Computed values

We ran HSE06 on Mn3WO6 in R-3 and found that its computed Eg^dir is 3.04 eV, its calculated density is 6.21 g cm⁻³ and its ΔE vs. competing phases is 18 meV/atom.
When CoAlB in I4/mmm is calculated with r²SCAN, the calculated density is 5.15 g cm⁻³, the ΔE vs. competing phases is 290 meV/atom, the cohesion energy is 4.90 eV per atom and the density of states at the Fermi level is 0.29 per eV per atom.
We ran r²SCAN on Co6InN3 in P-4m2 (remark: the magnetic order is undecided) and found that its largest atom-resolved magnetic moment is 2.11 μ_B, its magnetic polarization J is 0.00 T, its unsigned degree of spin polarisation at EF is 0.00 % and its energy of the lowest non-ferromagnetic order relative to the ferromagnetic state is -2 meV per magnetic atom.
We ran r²SCAN+rVV10 on BaWC2 in Pbca and found that its computed energy band gap is 0.45 eV.
When ordered Ta0.5Nb0.5S2 in Pmma is calculated with r²SCAN+rVV10, the modulus of rigidity (G) is 33 GPa and the modulus of elasticity is 82 GPa.
When La2MnIrN4 in P4/mmm is calculated with r²SCAN, the enthalpy of formation is -0.91 eV per atom.
We ran r²SCAN+rVV10 on Zn3Bi in Cmcm and found that its net spin moment is 0.00 Bohr magnetons per atom.
When FeSc4SbO10 in Pm is calculated with r²SCAN+U, the V/N is 11.4 Å^3/atom.
We ran r²SCAN+rVV10 on Cs8Pb3Sn2S4 in P1 and found that its modulus of rigidity (G) is 5 GPa and its modulus of elasticity is 13 GPa.
We ran r²SCAN+rVV10 on the (001) facet of SbBr2Cl9 in P-1 and found that its γ_surf is 0.14 J m-2.
When TiMoFe4 in F-43m (double counting: fixed, bands: pbesol, kelvin: 600) is calculated with PBEsol+DMFT at 600 K with a fixed double counting, the magnetic-ion share of the DMFT DOS at the gap edge where that share is smaller (0 if gapless or if a wide band sets the gap) is 0.00 %.
When Y3GeTaCl5 in P21/m is calculated with r²SCAN+rVV10, the V/N is 25.1 Å^3/atom.
When Co2VSi in P63/mmc is calculated with r²SCAN, the V/N is 11.5 Å^3/atom.
We ran r²SCAN+U on Re2TcO6 in P-31m and found that its V/N is 10.6 Å^3/atom.
When CaCeBiAuO6 in P2/m is calculated with PBEsol, the V/N is 14.2 Å^3/atom.
When NaSr2Ni2O6 in C2/c is calculated with r²SCAN+U, the modulus of rigidity (G) is 60 GPa and the modulus of elasticity is 152 GPa.
We ran r²SCAN+rVV10 on HfInBiSe in P2 and found that its V/N is 29.2 Å^3/atom.
We ran r²SCAN+U on CrV2O6 in P42/mnm and found that its largest atom-resolved magnetic moment is 2.30 μ_B, its magnetic polarization J is 0.53 T, its unsigned degree of spin polarisation at EF is 100 % and its energy of the lowest non-ferromagnetic order relative to the ferromagnetic state is 34 meV per magnetic atom.
When SrNi3O6 in C2/m is calculated with r²SCAN+U, the enthalpy of formation is -1.40 eV per atom.
We ran PET-MAD, harmonic, on a structure that the potential relaxed and DFT didn't on InNbF8 in P21212 and found that its frequency of the softest zone-centre optic mode with a machine-learning interatomic potential (negative when imaginary) is 34 cm⁻¹, its highest Γ-point phonon frequency without LO-TO splitting (machine-learning potential) is 713 cm⁻¹, its phonon ω_min over cell-doubling q (ML potential, < 0 if imaginary) is 18 cm⁻¹ and its phonon ω_max (MLIP) is 719 cm⁻¹.
When RaBaGe in F-43m is calculated with r²SCAN, the V/N is 44.9 Å^3/atom.
When AgCu2SbO4 in P2/c is calculated with r²SCAN+rVV10, the V/N is 12.5 Å^3/atom.
Experimentally, Sb2Te3 (R-3m) has a volume of 31.24 Å³/atom (diffraction). We ran r²SCAN+rVV10 on tellurantimony (Sb2Te3) and found that its V/N is 32.8 Å^3/atom.
We ran r²SCAN on Cr2IrO6 in P42/mnm and found that its calculated density is 7.32 g cm⁻³, its ΔE vs. competing phases is -5 meV/atom, its cohesion energy is 5.25 eV per atom and its density of states at the Fermi level is 0.18 per eV per atom.